tetragonal NbW4Mo5 [P4/mmm], uniaxially strained by +2% along [001]; r2SCAN meta-GGA; unit-cell parameter a: 3.158 Å; c-axis lattice parameter: 16.20 Å; ρ: 13.45 g cm⁻³; average nearest-neighbor distance ⟨dNN⟩: 2.749 Å; distance from tungsten to the closest atom in its first coordination shell: 2.738 Å; longest W–X distance (X = first-shell neighbor): 2.760 Å
Ti3Rh [Cmcm]; r2SCAN meta-GGA; unit-cell parameter a: 6.383 Å; lattice parameter b: 8.894 Å; c-axis lattice parameter: 4.399 Å; ρ: 6.556 g cm⁻³; average nearest-neighbor distance ⟨dNN⟩: 2.633 Å
orthorhombic C5H5NO3 [Pnma], pressurized to 4 GPa; r²SCAN+D3(BJ); unit-cell parameter a: 7.052 Å; lattice parameter b: 5.608 Å; c-axis lattice parameter: 11.54 Å; ρ: 1.851 g cm⁻³; average nearest-neighbor distance ⟨dNN⟩: 1.164 Å; distance from carbon to the closest atom in its first coordination shell: 1.079 Å [observed: C5H5NO3 (Pnma): a = 7.254, b = 6.47, c = 12.273 Å (293 K, diffraction, on the paper's own axes)]
orthorhombic SnPbGe4Si10 [Amm2], biaxial ε∥ = +0.75%, (010) plane; r2SCAN meta-GGA; unit-cell parameter a: 8.063 Å; lattice parameter b: 7.970 Å; c-axis lattice parameter: 11.34 Å; ρ: 4.089 g cm⁻³; average nearest-neighbor distance ⟨dNN⟩: 2.406 Å; distance from lead to the closest atom in its first coordination shell: 2.619 Å
trigonal Co2Al3 [P-3m1]; r2SCAN meta-GGA; unit-cell parameter a: 3.988 Å; c-axis lattice parameter: 4.834 Å; ρ: 4.959 g cm⁻³; average nearest-neighbor distance ⟨dNN⟩: 2.402 Å; distance from cobalt to the closest atom in its first coordination shell: 2.401 Å; longest Co–X distance (X = first-shell neighbor): 2.682 Å
trigonal Li9Mg2CoO3 [P-3m1]; r2SCAN meta-GGA (remark: doubtful: the run may have ended in a false, metastable or unconverged electronic or spin state); unit-cell parameter a: 5.752 Å; c-axis lattice parameter: 6.796 Å; ρ: 1.859 g cm⁻³; average nearest-neighbor distance ⟨dNN⟩: 2.149 Å
monoclinic C20H28Cl2O4 [P2_1/c]; rVV10 (remark: doubtful); unit-cell parameter a: 6.770 Å
rhombohedral Al4Zr3C6 [R-3m]; r2SCAN meta-GGA; unit-cell parameter a: 3.339 Å; c-axis lattice parameter: 49.16 Å; ρ: 4.760 g cm⁻³; average nearest-neighbor distance ⟨dNN⟩: 2.129 Å